DFT results

Task: estimate the DFT (r2SCAN) result for D024 ZrPt₃.
Answer: formation enthalpy -1.1 eV per atom
Measurements on it find a formation enthalpy of -552 kJ/mol (298 K).

Task: estimate the DFT (r2SCAN) result for CaMgAu₅ in No. 119.
Answer: ε_2^inter(3 eV) 6.6 and ε_2^inter(5 eV) 5.3

Task: estimate the r2SCAN+rVV10 result for AgPS₃ in No. 136.
Answer: V_zz at the Ag nucleus -5.65 ×10²¹ V/m², asymmetry parameter η of the Ag EFG tensor 0.00, V_zz at the P nucleus -2.90 ×10²¹ V/m² and asymmetry parameter η of the P EFG tensor 0.46

Q: What does DFT (r2SCAN) give for Ca₃Mg₉Ag₂ in No. 71?
A: The average Bader volume of Ca is 16.8 Å^3, the average Bader volume of Mg is 23.0 Å^3 and the average Bader volume of Ag is 47.8 Å^3.

Q: What does r2SCAN+rVV10 shifted to the HSE06 gap give for Cs₂TaAt₆ in No. 139?
A: The n_o(589 nm) is 2.66 and the refractive index n in the crystallographic c direction at λ = 589 nm is 3.13.

Task: estimate the DFT (r2SCAN) result for BaMg(CO₃)₂ in No. 167.
Answer: slope of E_g versus pressure -25.0 meV/GPa, computed volume deformation potential of the band gap a_V 1.71 eV, computed derivative of the smallest direct gap with respect to ln V 1.71 eV and modulus of hydrostatic compression 68.4 GPa
In experiments on it, the bulk modulus is 66.2 GPa (single crystal, single-crystal X-ray diffraction in a diamond-anvil cell).

Q: What does r2SCAN+U give for Sr₃CuSb₂O₉ in No. 12?
A: The number of electrons in occupied 2p states per O atom is 5.2 and the normalized first moment of the occupied O 2p projected density of states about the VBM is -2.58 eV.

Task: estimate the r2SCAN+rVV10 result for 1T-TiS₂.
Answer: volume 19 A^3/atom
As measured, it has a volume of 18.96 Å³/atom (diffraction).